AgCuZnGeTe4 (space group I-4), +1% biaxial strain in the (001) plane by SevenNet-0 (machine-learned potential) → energy relative to the unstrained cell 0.641 meV/atom, mean in-plane stress, positive in tension 0.335 GPa
SrWF6 (space group C2/m) by DFT-PBEsol → density 5.589 g/cm³, mean distance to the nearest neighbour 2.030 Å, lattice constant a 6.719 Å, lattice constant b 6.373 Å, lattice constant c 5.695 Å, β of the conventional cell 110.1 °
monoclinic P2O3 (space group P21/m) by HSE06+D3(BJ) → calculated smallest direct gap 4.929 eV
B2 MnRh by SevenNet-l3i5 (machine-learned potential) → bulk modulus 189 GPa
triclinic C12H10N2Te2 (space group P1), under 1.5 GPa by PET-OMAD-S+D3(BJ) (machine-learned potential) → volume 10 Å³ per atom
CePt2Zn3 (space group P6/mmm), -3% biaxial strain in the (0001) plane by PBEsol+SOC → density of states within about 0.2 eV of the Fermi level 1.164 states/eV per atom, largest spin moment on one atom 0.029 μB
Ir2Co7Ni (space group P3m1), at 5 GPa by DFT-PBEsol → density of states within about 0.2 eV of the Fermi level 1.093 states/eV per atom, spin polarisation near the Fermi level -16.61 %, largest spin moment on one atom 1.669 μB
YHBrI (space group P-3m1) by HSE06+D3(BJ) → mean electron mass 0.81 electron masses
monoclinic CdZnGe2P2As2 (space group C2), applied [010]–[100] shear of +3% by DFT-HSE06 → mean electron mass 0.08 electron masses
monoclinic C14H8S2 (space group P21/c) by rVV10 → bulk modulus 14 GPa
monoclinic C18H8N4O2 (space group C2/m), under 4 GPa by HSE06+D3(BJ) → calculated band gap 2.5 eV
tetragonal VO2 (space group I41/amd) by BEEF-vdW → volume 11 Å³ per atom [lab value: VO2 (P21/c): volume = 9.84 Å³/atom (diffraction)]